Q: What does r²SCAN+rVV10 give for Ag<sub>2</sub>IF·H<sub>2</sub>O (P2<sub>1</sub>) (remark: without LO-TO splitting)?
A: The highest zone-center phonon is 3227 cm-1.

Q: What does r²SCAN give for La<sub>3</sub>InO<sub>6</sub> (Cmc2<sub>1</sub>) (remark: without LO-TO splitting)?
A: The highest zone-center phonon is 583 cm-1.

Q: What does r²SCAN+rVV10 give for CsPbBiS<sub>3</sub> (P3m1) (remark: without LO-TO splitting)?
A: The highest zone-center phonon is 257 cm-1.

Task: estimate the r²SCAN result for Rb<sub>3</sub>LuGe<sub>3</sub>O<sub>9</sub> (P2<sub>1</sub>2<sub>1</sub>2<sub>1</sub>) (remark: without LO-TO splitting).
Answer: highest zone-center phonon 925 cm-1

Q: What does HSE give for NaAlSi3O8 (P-1) (remark: without LO-TO splitting)?
A: The highest zone-center phonon is 1172 cm-1.

Task: estimate the r²SCAN result for LuInF<sub>6</sub> (Fm-3m) (remark: without LO-TO splitting).
Answer: highest zone-center phonon 629 cm-1

Q: What does r²SCAN give for anhydrite II (CaSO<sub>4</sub>) (remark: without LO-TO splitting)?
A: The highest zone-center phonon is 1151 cm-1.
Measurements on CaSO4 (Cmcm) find a highest zone-centre phonon of 1160 cm⁻¹ (Raman).

Q: What does r²SCAN give for KOCN (Ima2) (remark: without LO-TO splitting)?
A: The highest zone-center phonon is 2212 cm-1.

Task: estimate the r²SCAN result for NaMgF<sub>3</sub> (R3c) (remark: without LO-TO splitting).
Answer: highest zone-center phonon 508 cm-1

Task: estimate the r²SCAN+rVV10 result for Na<sub>2</sub>HfSe<sub>3</sub> (C2/m) (remark: without LO-TO splitting).
Answer: highest zone-center phonon 226 cm-1

Task: estimate the r²SCAN+rVV10 result for HfClF3 (P21/m) (remark: without LO-TO splitting).
Answer: highest zone-center phonon 525 cm-1

Q: What does r²SCAN give for NbP<sub>5</sub>O<sub>15</sub> (P1) (remark: without LO-TO splitting)?
A: The highest zone-center phonon is 1361 cm-1.

Q: What does r²SCAN give for Sr<sub>2</sub>Re<sub>3</sub>O<sub>12</sub>Cl (P-1) (remark: without LO-TO splitting)?
A: The highest zone-center phonon is 1025 cm-1.

Q: What does r²SCAN+rVV10 give for Li4Sr3CaAs4 (P63mc) (remark: without LO-TO splitting)?
A: The highest zone-center phonon is 437 cm-1.

Q: What does r²SCAN give for CsLuO<sub>2</sub> (R3) (remark: without LO-TO splitting)?
A: The highest zone-center phonon is 679 cm-1.

Q: What does r²SCAN give for NaHfF<sub>5</sub> (C2/c) (remark: without LO-TO splitting)?
A: The highest zone-center phonon is 656 cm-1.